Simulation summary

| Crystal | Space group | observed | Method | Result |
|---|---|---|---|---|
| monoclinic Ge₂ICl₇ | Cm, No. 8 | - | rev-vdW-DF2 | atomic volume 31.7 Å^3/atom |
| trigonal Sc₂AsCl₂ | P3̄m1, No. 164 | - | r2SCAN+rVV10 | integrated solar absorptance A_sol of an optically flat surface 65 %; plasmonic quality factor −ε1/ε2 at 633 nm 0.00; reflectance (633 nm) 22 % |
| rhombohedral BiI₃ | - | smallest direct gap = 1.96 eV (single crystal, spectroscopic ellipsometry) | HSE06 | computed minimum direct band gap 3.13 eV |
| cubic NaLi₂Sb | Fm3̄m, No. 225 | - | HSE06, of the electrons alone, at long wavelengths | optical anisotropy Δn 0.000; optical refractive index 2.830 |
| orthorhombic CsGaSBr₂ | Pca2₁, No. 29 | - | HSE06 | computed Eg 4.37 eV |
| orthorhombic Li₄(BH₄)Cl₃ | Cmc2₁, No. 36 | - | r2SCAN, of the electrons alone, at long wavelengths | optical refractive index 1.559; optical anisotropy Δn 0.009 |
| trigonal Li₈AlN | P3m1, No. 156 | - | r²SCAN | width of the hyperbolic energy window 0.00 eV; chroma C* 3; CIELAB lightness 97; a* (+ red, − green) -2; yellowness (b*) 3; minimum plasma frequency over polarization directions 1.00 eV |
| ilmenite-type CuVO3 | R-3 | - | r2SCAN, of the electrons alone, at long wavelengths | optical refractive index 4.196; optical anisotropy Δn 0.573 |
| orthorhombic Ag₂CdGeS₄ | Pmn2₁, No. 31 | - | r²SCAN | high-frequency relative permittivity 6.33 |
| LuAlF6 | Pca21 | - | r²SCAN | high-frequency relative permittivity 2.03; lowest optical phonon frequency ω_opt(Γ) 33 cm-1; highest zone-centre phonon wavenumber with the longitudinal-optical (LO) correction 847 cm-1 |
| KNbO2 | P-6m2 | - | rev-vdW-DF2 | magnetic moment per atom 0.00 μB/atom |
| trigonal TeSe | P3₂21, No. 154 | - | r²SCAN | high-frequency relative permittivity 15.59 |